Crystal  Space group  Case  Theory  Remark  Result  experiment
Ti$_4$CoCuAl$_4$  P4mm  superlattice with 2/2 periodicity  r2SCAN  -  formation enthalpy -0.41 eV per atom  -
MgFePdPt  Pmmm  1 + 1 superlattice  MS-PBEl  -  total magnetic moment per atom 0.91 μB per atom  -
B2 RhAl  Pm-3m  -  r2SCAN  -  formation enthalpy -1.18 eV per atom  formation enthalpy = -212.7 kJ/mol (powder, direct synthesis calorimetry)
sodium iron trifluoride (NaFeF$_3$)  Cmcm  -  WC  doubtful: it includes the strain energy of another functional's geometry  formation enthalpy -2.46 eV per atom  -
LaCuHgAu  C2/m  superlattice with 2/2 periodicity  PBEsol  -  volume per atom 21.7 A^3/atom  -
PtWSe$_4$  R$\bar{3}$m  superlattice with 2/2 periodicity  rev-vdW-DF2  -  average DOS within approximately ±0.4 eV of the Fermi level 0.363 states/eV per atom  -
TiTe  P-6m2  -  RPA@r2SCAN  -  formation enthalpy -0.74 eV per atom  -
ordered Sn$_{0.5}$Ge$_{0.5}$S  P2$_1$/c  superlattice with 2/2 periodicity  rev-vdW-DF2  -  volume per atom 22.8 A^3/atom  -
CdZr$_3$  I4/mmm  -  MS1  -  average DOS within approximately ±0.4 eV of the Fermi level 0.954 states/eV per atom  -
MnCoN$_2$  P$\bar{4}$m2  superlattice with 1/1 periodicity  LDA  -  average DOS within approximately ±0.4 eV of the Fermi level 0.816 states/eV per atom  -
CoPt$_2$Al$_2$  Imm2  -  PBEsol  -  volume per atom 13.6 A^3/atom  -
ordered Hf$_{0.5}$Ti$_{0.5}$Ge$_2$  Amm2  -  rMS-RPBEl  -  average DOS within approximately ±0.4 eV of the Fermi level 0.347 states/eV per atom  -